Sb2C4O5F12 (C2/c): calculated and measured properties

Volume
- calculated, vdW-DF3-opt1: 13.72 Å³/atom
- calculated, r²SCAN+D4: 13.94 Å³/atom
- calculated, rVV10: 14.13 Å³/atom
- calculated, HSE06+D3(BJ): 14.59 Å³/atom
- calculated, r²SCAN+D3(BJ): 13.94 Å³/atom
- calculated, PET-MAD-S 1.6+D3(BJ) (machine-learned potential): 13.65 Å³/atom
- calculated, r²SCAN+rVV10: 13.51 Å³/atom
- measured: 14.76 Å³/atom (diffraction)